First-principles data

tetragonal TlNaCl2 (space group P4/mmm) / WC / directionally averaged hole effective mass (harmonic mean) 0.954 m_0
L12 NbCo3 (space group Pm-3m), biaxially strained by -2% in the (001) plane / SCAN / density of states within about 0.2 eV of the Fermi energy 0.706 states/eV per atom / average vF 3.031 10⁵ m/s
trigonal In2GaP3 (space group P3m1) / MACE-MPA-0 (machine-learned potential) / elastic stiffness constant C44 27.70 GPa / Voigt-Reuss-Hill Poisson ratio ν_VRH 0.303 / empirical-model Hv 4.684 GPa / aggregate compressional wave velocity VP 5.014 km s⁻¹ / polycrystalline transverse sound velocity 2.664 km s⁻¹ / θD from the mean sound velocity 303.8 K
YScO3 (space group P3m1) / PBE / electron effective mass m* 1.00 m_0
D022 vanadium trialuminide / LAK (remark: doubtful) / density of states within about 0.2 eV of the Fermi energy 0.153 states/eV per atom
PbCoTaO5 (space group C2/c) / PBE+U / lattice constant a 6.924 angstrom / unit-cell parameter b 9.474 angstrom / length of lattice vector c 7.592 angstrom / β angle of the conventional unit cell 113.5 degrees
Li3Ag (space group Fm-3m) / BLYP (remark: without LO-TO splitting) / highest phonon wavenumber at q = 0 (without LO–TO splitting) 364 cm-1
tetragonal Sr2PbNbO6 (space group P4/mmm) / r2SCAN / density of states within about 0.2 eV of the Fermi energy 0.053 states/eV per atom
rock salt calcium sulfide (space group Fm-3m), under an applied pressure of 6 GPa / PBEsol / calculated bandgap energy 2.0 eV [lab value: CaS (Fm-3m) at ambient pressure: band gap 4.41 eV]
BiCuSeO (space group P4/nmm), -3% biaxial strain in the (110) plane / PBEsol / lattice constant a 3.898 angstrom / length of lattice vector c 8.621 angstrom / theoretical density 9.335 g/cm3 / average nearest-neighbor distance 2.389 angstrom / shortest center-to-vertex distance in the Se coordination polyhedron 2.463 angstrom / first-shell Se bond distance (max.) 2.463 angstrom [lab value: unstrained BiCuSeO (P4/nmm): a = 3.921, c = 8.913 Å (298 K); unstrained BiCuSeO (ZrCuSiAs type, P4/nmm): density 8.9 g/cm³ (298 K, theoretical density from lattice parameters)]
YCoPb5 (space group P4/mmm) / PBE / density of states within about 0.2 eV of the Fermi energy 0.631 states/eV per atom / spin polarization near EF -25.73 % / maximum local spin moment 0.926 μ_B
HfZrS4, atomically thin sheet, uniaxially strained in-plane by +3%, normal to a shortest lattice vector, remaining dimensions unchanged / PBE (remark: doubtful) / electron effective mass m* 0.47 m_0
NbWTe4 (space group P-6m2), -2% biaxial strain in the (0001) plane / rev-vdW-DF2 / (0001) out-of-plane strain 1.437 %
rock salt lead telluride (space group Fm-3m) / HSE06@PBE / calculated bandgap energy 1.0 eV [lab value: band gap 0.29 eV (bulk)]
orthorhombic AgInAsCl (space group I2_12_12_1), biaxially strained by -0.5% in the (001) plane / PBEsol / lattice constant a 6.097 angstrom / unit-cell parameter b 6.520 angstrom / length of lattice vector c 10.90 angstrom / theoretical density 5.103 g/cm3 / average nearest-neighbor distance 2.561 angstrom / shortest center-to-vertex distance in the Cl coordination polyhedron 2.682 angstrom
cubic copper chromite / HSEsol / maximum local spin moment 2.863 μ_B [lab value: CuCr2O4 (Fddd): ordered moment 2.61 μB (for Cr, 2 K, neutron powder diffraction)]
monoclinic LuScSi2O7 (space group C2) / PBEsol / ΔHf -3.3 eV atom⁻¹
trigonal GaAl2BN4 (space group P3m1), under an applied pressure of 9 GPa / MACE-MPA-0 (machine-learned potential) / V/N 9 Å³/atom
cubic Cr2Al3Si (space group Fd-3m) / PBE / lattice constant a 11.11 angstrom
trigonal Bi2TeSe (space group P3m1) / PBE+D3(BJ) / V/N 31 Å³/atom
SrPbCl4 (space group R-3m), +1.5% uniaxial strain along [11-20] / PBE / strain energy 0.505 meV atom⁻¹ / σ_uniaxial (tensile > 0) 0.371 GPa
cubic SnSi3C4 (space group P-43m), +1% (111) biaxial strain, out-of-plane dimension fixed / GW (G0W0@PBE) / calculated bandgap energy 2.4 eV
orthorhombic Ta2Nb3C2N3 (space group Amm2), +2% (001) biaxial strain, out-of-plane dimension fixed / PET-MAD-S 1.6 (machine-learned potential) / strain energy 18.74 meV atom⁻¹ / average of the two in-plane principal stresses (tension taken as positive) 13.04 GPa
tetragonal KLaSn2O6 (space group I-42m), biaxially strained by -1.5% in the (001) plane / PBEsol / (001) out-of-plane strain 1.167 %